Simulation summary

Within r²SCAN, Sc5SbSe4 (R-3m) is found to have a magnetic moment of 0.00 μB/atom.

Within r²SCAN+rVV10, BiZr2O2 (P-3m1, No. 164) is found to have a magnetic moment of 0.00 μB/atom.

Pb15ZnTe16 (Im-3m, No. 229) was studied in HSEsol, where its magnetic moment equals 0.00 μB/atom.

Within r²SCAN, Mg4Ni (I4/m, No. 87) is found to have a magnetic moment of 0.00 μB/atom.

ZnNiGe2O6 (R3) was studied in HSE, where its magnetic moment equals 0.00 μB/atom.

Sc2Pt3Si5 (Ibam, No. 72) was studied in r²SCAN, where its magnetic moment equals 0.00 μB/atom.

SrInBi2 (P4/mmm, No. 123) was studied in r²SCAN+rVV10, where its magnetic moment equals 0.00 μB/atom.

Within r²SCAN+rVV10, Pt2CdSb (Fm-3m) is found to have a magnetic moment of 0.00 μB/atom.

KPrF4 (Pnma, No. 62) was studied in r²SCAN+rVV10 (remark: 4f moments left out), where its magnetic moment equals 0.00 μB/atom.

Within r²SCAN, GaZr7N8 (Fm-3m, No. 225) is found to have a magnetic moment of 0.00 μB/atom.

Within GGA-PBEsol, SrZn3Ga (I4mm, No. 107) is found to have a magnetic moment of 0.00 μB/atom.

SrAu9Zn2 (I41/amd, No. 141) was studied in r²SCAN, where its magnetic moment equals 0.00 μB/atom.

Li6MgNi7O16 (P-1) was studied in r²SCAN (remark: the magnetic order is undecided), where its magnetic moment equals 0.00 μB/atom.

Hf2TiN3 (I4/mmm, No. 139) was studied in OFR2, where its magnetic moment equals 0.00 μB/atom.

Be2Sn2As3P (C2) was studied in HSE, where its magnetic moment equals 0.00 μB/atom.

Within r²SCAN, MoRu3P2 (Pmc21) is found to have a magnetic moment of 0.00 μB/atom.

Within r²SCAN, DyNiGa5 (P4/mmm, No. 123) (remark: 4f moments left out) is found to have a magnetic moment of 0.00 μB/atom.

Within r²SCAN0, RhHf7(P2O7)8 (P1, No. 1) (remark: the magnetic order is undecided) is found to have a magnetic moment of 0.01 μB/atom.

KCu2Ga3 (Cmcm, No. 63) was studied in r²SCAN, where its magnetic moment equals 0.00 μB/atom.

antiperovskite Fe3RhN was studied in r²SCAN, where its magnetic moment equals 1.92 μB/atom. As measured, it has a saturation moment per atom of 1.66 μB (powder, saturation magnetisation).

Within r²SCAN, Li3YN2 (Ia-3, No. 206) is found to have a magnetic moment of 0.00 μB/atom.

Within r²SCAN+rVV10, HfTa2C3 (Immm, No. 71) is found to have a magnetic moment of 0.00 μB/atom.

LiGd5 (Pmma) was studied in r²SCAN (remark: the magnetic order is undecided), where its magnetic moment equals 0.00 μB/atom.

Within r²SCAN, gadolinium scandate (P63cm, No. 185) (remark: the magnetic order is undecided) is found to have a magnetic moment of 0.47 μB/atom.